{"compound": "zircon-type LuPO4", "space_group": "I4_1/amd", "method": "B3PW91", "calculated band-gap energy [eV]": 8.29, "lab value": "optical gap = 8.6 eV (host exciton creation energy)"}
{"compound": "Ca3Se2Te", "space_group": "P-3m1", "system": "external pressure of 3 GPa", "method": "HSE06", "calculated band-gap energy [eV]": 2.18}
{"compound": "SiWO5", "space_group": "C2/c", "method": "LDA", "calculated band-gap energy [eV]": 2.53}
{"compound": "LaAuS2", "space_group": "Pnnm", "method": "BEEF-vdW", "calculated band-gap energy [eV]": 1.93}
{"compound": "HfZrMoIr", "space_group": "F-43m", "method": "r²SCAN+rVV10", "calculated band-gap energy [eV]": 0.00}
{"compound": "Sr2Bi2O7", "space_group": "Imma", "system": "(010) in-plane biaxial strain of +1%, no out-of-plane cell relaxation", "method": "M08-SO", "calculated band-gap energy [eV]": 3.95}
{"compound": "Al2Cu", "space_group": "C2/c", "method": "optB86b-vdW", "calculated band-gap energy [eV]": 0.00, "lab value": "Al2Cu (Al2Cu type, I4/mcm): band gap = 0 eV (a metal, no gap)"}
{"compound": "Al3GaTiO8", "space_group": "Cm", "method": "HSE06", "calculated band-gap energy [eV]": 4.34}
{"compound": "InSnS3", "space_group": "P-31m", "system": "constrained to the InGeS3 lattice", "method": "evGW@r²SCAN", "calculated band-gap energy [eV]": 1.48}
{"compound": "F", "space_group": "P6_3/m", "method": "HSE06+D3", "remark": "doubtful: two programs disagree under rVV10", "calculated band-gap energy [eV]": 6.72}
{"compound": "CsGeSbCl6", "space_group": "P312", "method": "r²SCAN0", "calculated band-gap energy [eV]": 4.85}
{"compound": "MoRu4Al3", "space_group": "P4/mmm", "method": "LDA", "calculated band-gap energy [eV]": 0.00}